Calculated properties

Task: estimate the r²SCAN result for ZnB4O7 (space group Cmcm).
Answer: average volume per atom 7.5 Å^3/atom

Task: estimate the r²SCAN result for TaV2W2Si10 (space group P6222).
Answer: average volume per atom 13.3 Å^3/atom

Q: What does r2SCANh give for ScGaO3 (space group C2/m)?
A: The average volume per atom is 11.7 Å^3/atom.

Q: What does r2SCAN+rVV10 give for fcc praseodymium (space group Fm-3m)?
A: The average volume per atom is 35.8 Å^3/atom.
Experimentally, it has a volume of 34.37 Å³/atom (diffraction).